Computed values

When Li3Nb2BiO9 (P-3m1) is calculated with PBEsol, the mean electron mass is 0.42 m_e. When CdMnCr4Se8 (F-43m, No. 216) is calculated with r²SCAN, the net moment is 1.2 μB/atom. When BaAu2P4 (Fddd) is measured, the volume is 22.54 Å³/atom (293 K, diffraction). When BaAu2P4 (Fddd, No. 70) is calculated with MACE-MPA-0 (machine-learned potential), the volume is 24 Å³/atom. When VCu (P4/nmm) (at 16 GPa) is calculated with PBEsol, the lowest optical phonon at the zone centre (negative if imaginary) is 189.0 cm⁻¹. We ran PBEsol on NbV3Au4 (I4/mmm, No. 139) (remark: doubtful) and found that its volume is 16 Å³/atom. When YScIn2N4 (P4mm) is calculated with HISS, the mean electron mass is 0.36 m_e. When La2RhPd (Amm2) is calculated with PET-OMat-S (machine-learned potential) (remark: without LO-TO splitting), the top optical phonon is 123 cm-1. When CaHfAu2 (P4/mmm, No. 123) is calculated with HSE06, the theoretical band gap is 0.0 eV. When ZnCo2Ga (Fm-3m, No. 225) is calculated with r²SCAN, the energy of formation is -0.1 eV/atom. When L10 NiPt (P4/mmm, No. 123) is calculated with EAM (force field), the volume is 13 Å³/atom. We ran SevenNet-l3i5 (machine-learned potential) on Cu2SiS3 (Cmc21, No. 36) (-1% biaxial strain parallel to (001)) and found that its energy relative to the unstrained cell is 1.669 meV/atom and its mean in-plane stress, positive in tension is -1.513 GPa. We ran r²SCAN on cadmium carbodiimide (CdCN2) (I-42d, No. 122) (-1.5% biaxial strain parallel to (100)) and found that its energy relative to the unstrained cell is 1.385 meV/atom and its mean in-plane stress, positive in tension is -0.855 GPa.